With GGA-PBEsol, we obtain for Li2ClBr (space group I-42d) an average volume per atom of 22 Å^3/atom. With HSEsol, we obtain for AuCu4Sn (space group F-43m) an average volume per atom of 14 Å^3/atom. With PET-MAD-S 1.6 (machine-learned potential), we obtain for Sr2Se3S3 (space group P1) an average volume per atom of 27 Å^3/atom. Calculations on InGaS2Te (space group Cc) with HSE yield an average volume per atom of 29 Å^3/atom. Calculations on K2PtF4 (space group P4/mmm) with r²SCAN yield an average volume per atom of 18 Å^3/atom. Calculations on WTi2ZrC4 (space group R3m) with GGA-PBEsol yield an average volume per atom of 11 Å^3/atom. Calculations on Ga3Al2P2Sb3 (space group R3m) with MACE-MPA-0 (machine-learned potential) yield an average volume per atom of 26 Å^3/atom. With GGA-PBEsol, we obtain for RhCu7 (space group Fm-3m) an average volume per atom of 12 Å^3/atom. With PET-MAD-S 1.6 (machine-learned potential), we obtain for vacancy-ordered double perovskite Rb2SnBr6 (space group Fm-3m) (biaxial ε_∥ = +1.5%, (001) plane) an average volume per atom of 35 Å^3/atom. With BEEF-vdW, we obtain for RbLiZnF6 (space group P312) (+0.75% strain applied along the [0001] axis) an average volume per atom of 17 Å^3/atom. Calculations on CuGaCl4 (space group I-4) with MACE-MPA-0 (machine-learned potential) (remark: doubtful: it relaxed to a cell whose proportions differ from the given one's by over 8%) yield an average volume per atom of 29 Å^3/atom. In experiments on CuGaCl4 (P-42c), the volume is 24.90 Å³/atom (288 K, diffraction). With GGA-PBEsol, we obtain for Cs2Rb2AuI3 (space group Cmmm) an average volume per atom of 50 Å^3/atom. Calculations on TaNbP2 (space group Pmm2) with optPBE-vdW yield an average volume per atom of 16 Å^3/atom. Calculations on Na2Cu2ZrSe4 (space group C2/m) with SevenNet-0 (machine-learned potential) yield an average volume per atom of 21 Å^3/atom. With r²SCAN, we obtain for MgMo2Se4 (space group Fd-3m) (remark: not the ground state) an average volume per atom of 24 Å^3/atom. Calculations on MgPt6Zn (space group Fm-3m) with r²SCAN yield an average volume per atom of 15 Å^3/atom. Calculations on ZnSe (space group P6222) with PET-OMat-S (machine-learned potential) yield an average volume per atom of 21 Å^3/atom. Experiment gives ZnSe (F-43m) a volume of 22.76 Å³/atom (diffraction). Calculations on 2H-WS2 (space group P63/mmc) with PET-OMAD-S+D3(BJ) (machine-learned potential) yield an average volume per atom of 17 Å^3/atom. As measured, WS2 (P63/mmc) has a volume of 17.68 Å³/atom (diffraction). With HISS, we obtain for CoTe5 (space group P2/m) (remark: doubtful: it relaxed to a cell whose proportions differ from the given one's by over 8%) an average volume per atom of 29 Å^3/atom. With TM, we obtain for Ba2ScSnO6 (space group Fm-3m) an average volume per atom of 14 Å^3/atom. Calculations on Pd2AgZn6 (space group P-62m) with r2SCAN+SOC yield an average volume per atom of 15 Å^3/atom. With PET-OMat-S+D3(BJ) (machine-learned potential), we obtain for MgCd2SSe2 (space group Cmc21) an average volume per atom of 26 Å^3/atom. Calculations on Sr2ZnCdO2Se2 (space group Cm) with r²SCAN yield an average volume per atom of 22 Å^3/atom. With r²SCAN, we obtain for InAlPAs (space group Pmm2) (-1.5% strain applied along the [001] axis) an average volume per atom of 24 Å^3/atom. Calculations on YOI (space group R-3m) with HSE06+D3(BJ) yield an average volume per atom of 22 Å^3/atom. Calculations on Ge3Si (space group P-4m2) with GFN1-xTB (tight binding) yield an average volume per atom of 24 Å^3/atom. Calculations on BaAsO3 (space group Fm-3m) with MACE-MPA-0+D3(BJ) (machine-learned potential) yield an average volume per atom of 13 Å^3/atom. Calculations on Cd2Zn3S3Se2 (space group R3m) with HISS+SOC yield an average volume per atom of 23 Å^3/atom. Calculations on CsRbPtC2 (space group P3m1) with HSE12+SOC yield an average volume per atom of 28 Å^3/atom. Calculations on ZrTiSe6 (space group Pm) with HSE06+D3(BJ) yield an average volume per atom of 21 Å^3/atom. Calculations on Zr4PdHg (space group P4/mmm) with HSE yield an average volume per atom of 21 Å^3/atom. Calculations on Sc2HfIr2 (space group P-3m1) (+2.25% uniaxial strain along [11-20]) with GGA-PBEsol yield an average volume per atom of 19 Å^3/atom.